Simulation summary

GGA-PBE gives wurtzite CuCl (P63mc) (remark: doubtful: it includes the strain energy of another functional's geometry) an E − E_rocksalt of -180.0 meV atom⁻¹.
MACE-MPA-0+D3(BJ) (machine-learned potential) gives LiBiHf2O6 (C2/m, No. 12) (ε_biax = +0.8% in the (001) plane) a strain energy per atom of 0.679 meV atom⁻¹ and an average in-plane normal stress (+ tensile, − compressive) of 0.879 GPa.
GGA-PBEsol predicts that Ge3Si3N8 (C2) (+1.6% biaxial strain in the (001) plane, other dimensions held) has a mean distance to the closest neighbouring atom of 1.779 Å, a shortest N–neighbor distance in the first coordination shell of 1.742 Å and a maximum first-shell bond length around nitrogen of 1.885 Å.
PW91 predicts that HfTi3O8 (Cm, No. 8) (ε_biax = -1.5% in the (100) plane) has a cell volume per atom of 12.6 Å³/atom.
PET-OMAD-S (machine-learned potential) predicts that HgTlAlTe4 (I-4, No. 82) has a formation enthalpy of -0.21 eV per atom.
GGA-PBE predicts that SnSiO4 (P-6m2, No. 187) (cell parameters taken from TiSiO4) has a me* of 0.60 m_e.
PET-MAD-S 1.6 (machine-learned potential) gives NbMoSe2S2 (P-6m2, No. 187) (remark: doubtful: it includes the strain energy of another functional's geometry) a formation enthalpy of -0.93 eV per atom.
HSE predicts that Ca2OsH6 (Fm-3m, No. 225) (ε_biax = +1% in the (110) plane) has a computed VBM–CBM gap of 4.02 eV.
mBJ predicts that wurtzite ZnS (P63mc) has a computed VBM–CBM gap of 3.70 eV. As measured, ZnS (P63mc) has a band gap of 3.91 eV (2H, 2 K, gap at Gamma).
GGA-PBEsol gives Ge2SiN4 (I-42d) a computed lowest direct bandgap of 2.666 eV.
AM05 gives WGeSi (Cm) (+3% uniaxial strain along [010], other dimensions held) an average DOS within approximately ±0.2 eV of the Fermi level of 0.153 states/eV per atom.
TPSS predicts that Zn7S4Se3 (R3m) (remark: doubtful: it includes the strain energy of another functional's geometry) has a formation enthalpy of -0.72 eV per atom.
GGA-PBEsol gives La2Al3In (Pmm2, No. 25) (ε_biax = +1% in the (001) plane) a cell volume per atom of 24.7 Å³/atom.
GGA-PBEsol gives Ir4SiGe3 (R3, No. 146) a formation enthalpy of -0.29 eV per atom.
PET-OMat-S (machine-learned potential) gives RuFe (R-3m, No. 166) (remark: not the ground state; without LO-TO splitting) a highest-frequency Γ mode without LO–TO splitting of 207 cm-1.
GGA-PBE gives HfTiZr2O8 (Immm, No. 71) (remark: doubtful) a me* of 1.33 m_e.
MACE-MPA-0 (machine-learned potential) predicts that SnSi2O6 (C2, No. 5) (ε_[100] = -1.5%, uniaxial) has a cell volume per atom of 14.8 Å³/atom.
r²SCAN gives NaCrOF3 (P2_1, No. 4) a magnetic moment of 0.33 μB/atom.
PET-OMat-S (machine-learned potential) gives cubic CsGeCl3 (Pm-3m) a bulk elastic modulus of 27 GPa.
GGA-PBEsol gives HfNb5N6 (P-6m2, No. 187) a lattice parameter a of 2.979 Å, a c-axis length of 16.49 Å, a ρ_calc of 9.524 g/cm^3, a mean distance to the closest neighbouring atom of 2.194 Å, a shortest Nb–neighbor distance in the first coordination shell of 2.176 Å and a maximum first-shell bond length around niobium of 2.205 Å.
PET-OMAD-S (machine-learned potential) gives Cd3Hg3S4Se2 (P3m1, No. 156) a cell volume per atom of 26.1 Å³/atom.
MACE-MPA-0 (machine-learned potential) predicts that a 2D form of MnCl2 (remark: without LO-TO splitting) has a highest-frequency Γ mode without LO–TO splitting of 248 cm-1.
HSE predicts that W3MoSe4Te3S (Pm, No. 6) has a computed lowest direct bandgap of 1.249 eV.
r²SCAN gives BaSrTi2O6 (Amm2, No. 38) a softest optical mode frequency at q = 0 (negative if unstable) of -60.49 cm-1, an average ε∞ of 5.415 and a directionally averaged long-wavelength refractive index of 2.327. In experiments on Ba0.5Sr0.5TiO3 (alloy, Pm-3m), the electronic permittivity is 5.37 (298 K, square of refractive index, film deposited at 0% OMR, refractive index squared) and the refractive index is 2.45 (film, at 470 nm, 298 K).
rev-vdW-DF2 gives NiPS3 (C2/m, No. 12) (ε_biax = -1% in the (001) plane) a cell volume per atom of 17.8 Å³/atom.
r²SCAN gives Nb2CAs MAX phase a cell volume per atom of 14.4 Å³/atom.
AM05 predicts that cubic perovskite SrNbO3 (Pm-3m) has an average DOS within approximately ±0.2 eV of the Fermi level of 0.233 states/eV per atom.
GGA-PBE gives Zr2Mo3C3Sn2 (P3m1, No. 156) a lattice parameter a of 3.359 Å, a c-axis length of 18.57 Å, a ρ_calc of 6.806 g/cm^3, a mean distance to the closest neighbouring atom of 2.297 Å, a shortest Zr–neighbor distance in the first coordination shell of 2.819 Å and a maximum first-shell bond length around zirconium of 3.359 Å.
PW91 gives In2GaAlSe6 (R3, No. 146) (remark: doubtful) an average DOS within approximately ±0.2 eV of the Fermi level of 0.021 states/eV per atom.
r²SCAN predicts that Au5CuSn6 (P-3m1, No. 164) has a lattice parameter a of 4.325 Å, a c-axis length of 16.44 Å, a ρ_calc of 10.98 g/cm^3, a mean distance to the closest neighbouring atom of 2.765 Å, a shortest Au–neighbor distance in the first coordination shell of 2.583 Å and a maximum first-shell bond length around gold of 2.876 Å.
GW (G0W0@PBE) predicts that HfO2 (P42/nmc) (-1% biaxial strain in the (110) plane) has a computed lowest direct bandgap of 6.315 eV. Experimentally, unstrained HfO2 (monoclinic, P21/c) has a smallest direct gap of 5.61 eV (powder, 300 K, diffuse reflectance).
PBE+D3(BJ) gives InCuP2O6 (C2) a me* of 0.87 m_e.